Simulation summary

formula & symmetry & system & measured & functional & ΔE$_f$ [eV per atom] \\
\hline
orthorhombic Cl$_3$GeNa & P2$_1$2$_1$2$_1$ & - & - & r²SCAN+rVV10 & -1.44 \\
hexagonal chromium(II) sulfide (CrS) & P6$_3$/mmc & - & CrS (phase not stated): formation enthalpy -155.64 kJ/mol (298 K) & DFT (r2SCAN) & -0.87 \\
tetragonal lithium boron nitride (Li$_3$BN$_2$) & P4$_2$/mnm & - & formation enthalpy -534.5 kJ/mol, or -0.9233 eV/atom (high-temperature oxide melt drop solution calorimetry) & r²SCANh & -0.96 \\
rhombohedral H$_7$NSi & R3m & - & - & r²SCAN+rVV10 & -0.15 \\
TbMg6 & R-3m & no spin & - & DFT (PBE) & -0.03 \\
orthorhombic GeRuZr & Ima2 & - & - & DFT (r2SCAN) & -0.85 \\
orthorhombic Ga$_7$ZnZr$_2$ & Pmmm & - & - & DFT (PBE) & -0.36 \\
elpasolite CrF$_6$K$_2$Na & - & - & - & r²SCAN+U & -3.15 \\